AlHfNbO6 [P42nm], neutral Nb-on-Hf antisite, 36-atom cell, from the pure elements by r2SCAN+rVV10 -> ΔE_f 2.78 eV
In3Al3P2As4 [C222, orthorhombic], neutral Al antisite on the In site (next to 2 As and 2 P), 24-atom cell by r2SCAN -> mean radial displacement of the defect's first coordination shell (positive outward) -0.131 Å, maximum host-atom displacement Δr_max 0.136 Å
ordered Mg0.5Zn0.5O [C222, orthorhombic], neutral vacancy on the O sublattice (site 1 of 2), 24-atom cell, from the pure elements by PBEsol -> ΔE_f 4.76 eV
ordered MnSi0.5Ge1.5 [Amm2, orthorhombic] by PBEsol (remark: not the ground state) -> mean bond length at the Ge site for 10-fold coordination 2.590 Å
KCuS [P63/mmc, hexagonal], substitutional Ba impurity at the K site, 1 in 8 by PBEsol -> substitutional energy -0.20 eV
Pb7S4Se3 [P1], As substituting for Se (site 2 of 3), 1 in 6 by PET-OMAD-S (machine-learned potential) -> substitutional energy 1.22 eV
Ca6AgGa5 [Cmmm, orthorhombic], (010) surface plane, 15.3 Å film by PBEsol -> average nearest-neighbor distance 3.051 Å, geometric slab thickness excluding atomic radii 13.18 Å, min. internuclear distance 3.026 Å
Hf3ZrS6Se2 [Pm, monoclinic], neutral vacancy on the Se sublattice (next to 1 Hf and 2 Zr), 24-atom cell by r2SCAN+D3(BJ)-ATM (remark: doubtful: the moment doesn't fit the electron count, so bands are partly filled on this k-mesh) -> total spin magnetic moment of the cell 1.776 μB, maximum spin magnetic moment on a single atom 0.284 μB
SrCu7O12 [Im-3, cubic], substitutional Fe impurity at the Cu site (4-fold site), 1 in 14 by r2SCAN -> a-axis lattice constant 7.266 Å, average nearest-neighbor distance at the 4-coordinate dopant site 1.857 Å, relative change in volume per atom 0.490 %
AgAuPdSn [F-43m, cubic], (110) surface plane, 13.8 Å film by HSE06 (remark: doubtful: it includes the strain energy of another functional's geometry) -> γ_surf 0.73 J m-2
ordered Hf0.5Zr0.5Ag [P4mm, tetragonal], (110) surface plane, 4.8 Å film by v2-sregTM -> DOS within ~0.2 eV of E_F 1.189 states/eV per atom
Ti2Ru3IrAl2 [P4/mmm, tetragonal] by r2SCAN+rVV10 -> DOS within ~0.4 eV of E_F 0.309 states/eV per atom
TiMn2O6 [P-31m], (10-10) surface, 12.4 Å film by r2SCAN (remark: not the ground state) -> average nearest-neighbor distance 1.836 Å, geometric slab thickness excluding atomic radii 11.19 Å, min. internuclear distance 1.752 Å
Ga2Ge2O7 [P21/c, monoclinic], substitutional Bi impurity at the Ge site, 1 in 8 by HSE06 -> a-axis lattice constant 5.072 Å, unit cell dimension b 9.851 Å, c-axis lattice parameter 5.600 Å, average nearest-neighbor distance at the 4-coordinate dopant site 2.075 Å, relative change in volume per atom 2.532 %
pyrite-type SnO2 [Pa-3] by SCAN+rVV10 -> computed largest gap near E_F 1.539 eV, computed E_gap (HOMO-LUMO) 1.539 eV; vs experimental value: SnO2 (P42/mnm): band gap 3.6 eV (300 K, optical)
Pd3Cu [P63/mmc], (0001) surface, 8.9 Å film by r2SCAN+SOC -> WF 5.08 eV